Computed values

1. WMo (Cmme), +0.8% biaxial strain in the (001) plane: EAM (force field) wavenumber of the lowest-lying optical phonon at the Brillouin zone centre (negative if imaginary) 103.5 cm-1
2. Sr2Zr2OSe5 (Amm2): PBE V/N 27 Å3/atom
3. Sc₂MgGeO₆ (#123): PBEsol V/N 10 Å3/atom
4. wurtzite BP (P63mc): r2SCAN (remark: doubtful: it includes the strain energy of another functional's geometry) enthalpy of formation -0.5 eV atom⁻¹; vs lab value: BP (F-43m): formation enthalpy = -115 kJ/mol (give or take 0.024, from β-rhombohedral boron and white phosphorus, at 298 K, by fluorine combustion calorimetry)
5. Ni₅Pt₂IrSi₈ (#6), (001)-plane biaxial strain: -1.2%: PET-MAD-S 1.6 (machine-learned potential) V/N 13 Å3/atom
6. AlYBi₂O₆ (#123): CHGNet 0.3.0 (machine-learned potential) wavenumber of the lowest-lying optical phonon at the Brillouin zone centre (negative if imaginary) -315.9 cm-1
7. Bi₃Sb₅ (#160): PBEsol enthalpy of formation 0.0 eV atom⁻¹
8. ordered Ge₀.₅Si₀.₅C (#156): PBE+D3(BJ) enthalpy of formation 0.1 eV atom⁻¹
9. Al₃P₂As (#9): HSE06@PBE calculated band-gap energy 2.2 eV
10. rock salt NaBr: PBEsol hole effective mass (harmonic mean over directions) 0.956 m0
11. ordered CsNiCl₁.₅I₁.₅ (#8), (001)-layered antiferromagnetic order: r2SCAN magnetic moment 0.0 Bohr magnetons per atom
12. Li2SrTaNbO7 (I4mm), -3% uniaxial strain along [001], other dimensions held: MACE-MPA-0 (machine-learned potential) ΔE vs. the undeformed cell 3.967 meV per atom, σ_uniaxial (tensile > 0) -3.419 GPa
13. Ta2NbN3 (P-62m), +3% uniaxial strain along [0001]: r2SCAN V/N 12 Å3/atom
14. Zr₂Ta₃C₃Si₂ (#160): PET-OMAD-S (machine-learned potential) V/N 14 Å3/atom
15. ScNaK₂F₆ (#123): LDA calculated lowest direct band-gap energy E_dir 4.848 eV
16. Ir4Mn3Al (Im-3m): PBEsol single-crystal elastic constant C44 165.7 GPa, largest on-site spin moment 3.306 Bohr magnetons
17. BiTaSe4 (Cmmm): PBE DOS near E_F (about ±0.2 eV) 0.220 states/eV per atom
18. ordered Sn₀.₃₇₅Si₀.₆₂₅ (#156): GFN1-xTB (tight binding) single-crystal elastic constant C44 19.47 GPa
19. GaInMg₃O₆ (#160): PBE (remark: doubtful: it includes the strain energy of another functional's geometry) enthalpy of formation -2.2 eV atom⁻¹
20. CuBa₂TeSe₆ (#87), under 1 GPa pressure: r2SCAN calculated band-gap energy 0.0 eV
21. Pd₂As (#36), (001)-plane biaxial strain: -0.75%: r2SCAN cell length a 3.380 Å, unit-cell edge length b 16.76 Å, c 6.615 Å, mass density 10.20 g/cm^3, mean nearest-neighbour distance 2.516 Å, min. As–1NN distance 2.487 Å; vs lab value: Pd2As (Cmc21): a = 3.245, b = 16.844, c = 6.576 Å (diffraction, on the paper's own axes); unstrained Pd2As (palladoarsenide, P2/m): density = 10.54 g/cm³ (X-ray density)
22. ZrZnTl₂S₄ (#12), (001)-plane biaxial strain: +3%: PBE electron effective mass m* 0.56 m0
23. L12 Al₃Ti: EAM (force field) K_0 50 GPa; vs lab value: Al3Ti (I4/mmm): bulk modulus = 97 GPa (ultrasonic pulse echo)
24. CrMo₃N₄ (#12), under 5 GPa pressure: HSEsol magnetic moment 0.0 Bohr magnetons per atom